* zirconium silicide (Zr3Si) (I4/mmm, tetragonal): vdW-DF-cx volume per atom 19.7 Å³/atom
* Cu2ZnHfS4 (I-42m): PBEsol volume per atom 19.2 Å³/atom
* Mg3Hg3S4Te2 (P3m1): HISS volume per atom 27.2 Å³/atom
* thortveitite (Sc2Si2O7) (C2/m), at 3 GPa: PBEsol volume per atom 11.3 Å³/atom [expt.: Sc2Si2O7 (C2/m) at ambient pressure: volume = 11.47 Å³/atom (diffraction)]
* MgSc2In (Pmmm): HSE12s volume per atom 22.8 Å³/atom
* Al4Se3S2 (C2/m, monoclinic): MACE-MPA-0 (machine-learned potential) volume per atom 19.9 Å³/atom
* HfZr4Au intermetallic (P4/mmm, tetragonal): r2SCAN volume per atom 22.0 Å³/atom
* zinc indium titanium oxide (ZnIn2TiO6) (R3, rhombohedral), uniaxial strain ∥ [0001]: -1.5%: r2SCAN volume per atom 11.5 Å³/atom